Q: What does HSE06@PBE give for ordered GaSe0.25S0.75 (Pm)?
A: The theoretical band gap is 2.58 eV.

Task: estimate the LDA result for RuFeTe4 (P2/m) (+2% uniaxial strain along [010]).
Answer: longest distance from Fe to its first shell of neighbours 2.552 Å and mean transverse strain -0.494 %

Q: What does GGA-PBEsol give for Hf4Ni7Ge6 (Im-3m) (-0.8% uniaxial strain along [001])?
A: The density of states within about 0.4 eV of the Fermi level is 0.740 states/eV per atom, the energy relative to the unstrained cell is 0.487 meV/atom and the uniaxial stress, positive in tension is -1.346 GPa.

Q: What does r²SCAN give for HfTiSi2O8 (Immm)?
A: The volume is 9.6 Å³/atom.

Q: What does SevenNet-0 (machine-learned potential) give for Ni2InSb (Pmn2_1)?
A: The volume is 16.6 Å³/atom.

Task: estimate the GGA-PBE result for Ni2Cu3Al (Pm) (-1.2% biaxial strain in the (001) plane).
Answer: density of states within about 0.4 eV of the Fermi level 0.735 states/eV per atom, spin polarisation near the Fermi level -25.28 %, largest spin moment on one atom 0.368 μB, energy relative to the unstrained cell 3.358 meV/atom and mean in-plane stress, positive in tension -3.765 GPa

Q: What does PBE+D3 give for a sheet of BiInSb2Te6 (-1.2% biaxial strain in its plane) (remark: doubtful)?
A: The ionization potential is 4.80 eV.

Task: estimate the PET-OMat-S (machine-learned potential) result for MoNb (P4/mmm).
Answer: lowest optical phonon at the zone centre (negative if imaginary) 99.54 cm⁻¹

Task: estimate the GGA-PBE result for CoAg2Al3 (P3m1) (-1% uniaxial strain along [1-100]).
Answer: theoretical band gap 0.00 eV

When In2S3 (I41/amd) is measured, the volume is 23.49 Å³/atom (293 K, diffraction).
Task: estimate the PET-MAD-S 1.6 (machine-learned potential) result for In2S3 (indium sulfide) (I4_1/amd).
Answer: volume 23.9 Å³/atom

Experimentally, BaTiO3 (Amm2) has a = 3.99, b = 5.669, c = 5.682 Å (diffraction, on the paper's own axes). Experimentally, unstrained BaTiO3 (tetragonal, P4mm) has a density of 6000 kg/m³.
Task: estimate the GGA-PBEsol result for orthorhombic perovskite barium titanate (+1% biaxial strain in the (100) plane).
Answer: lattice constant a 3.935 Å, lattice constant b 5.741 Å, lattice constant c 5.764 Å, density 5.948 g/cm³, mean distance to the nearest neighbour 2.063 Å and shortest distance from O to its first shell of neighbours 1.857 Å

In the lab, unstrained SiC (R3m) shows a volume of 10.33 Å³/atom (diffraction).
Q: What does MEAM (force field) give for SiC (R-3m) (-0.8% uniaxial strain along [11-20])?
A: The volume is 9.7 Å³/atom.

Task: estimate the GGA-PBE result for ordered Hf0.5Zr0.5S2 (Pmmn).
Answer: formation energy -1.34 eV/atom

Task: estimate the GGA-PBE result for MnO (P42/mmc) (remark: not the ground state).
Answer: magnetic moment 1.71 μB/atom

Q: What does PET-OMat-S (machine-learned potential) give for B20 manganese monosilicide (+1.6% uniaxial strain along [111], other dimensions held)?
A: The energy relative to the unstrained cell is 2.895 meV/atom and the uniaxial stress, positive in tension is 4.951 GPa.

Task: estimate the HSE06@PBE result for Zn3CdS2SeTe (Cm) (+0.5% biaxial strain in the (001) plane).
Answer: theoretical smallest direct gap 1.262 eV

Q: What does MACE-MPA-0 (machine-learned potential) give for In2PAs (P-4m2) (+3% uniaxial strain along [100])?
A: The volume is 28.4 Å³/atom.

Task: estimate the WC result for wurtzite aluminum phosphide (P6_3mc).
Answer: electron effective mass 0.32 m_e

Task: estimate the r2SCAN+D3(BJ) result for MgSiO3 (magnesium metasilicate) (C2/m).
Answer: electron effective mass 0.43 m_e

In experiments on Ag2O (Pn-3m), the volume is 17.50 Å³/atom (diffraction).
Task: estimate the GGA-PBE result for cubic silver oxide.
Answer: volume 18.8 Å³/atom

Q: What does GGA-PBE give for Zn4SSe2Te (P3m1)?
A: The elastic constant C13 is 30.41 GPa, the elastic constant C33 is 108.0 GPa, the elastic constant C44 is 21.50 GPa, the Poisson's ratio (Hill average) is 0.295, the longitudinal speed of sound in a polycrystal is 4.217 km/s and the transverse speed of sound in a polycrystal is 2.273 km/s.

Q: What does PET-OMat-S (machine-learned potential) give for Fe2CoPd (R-3m)?
A: The formation energy is 0.06 eV/atom.

Task: estimate the SevenNet-l3i5 (machine-learned potential) result for ordered Mg0.25Zn0.75Se (Pm-3m).
Answer: formation energy -0.61 eV/atom

Task: estimate the GLLB-SC result for a sheet of Sn3S4Se2 (remark: doubtful).
Answer: electron effective mass 0.37 m_e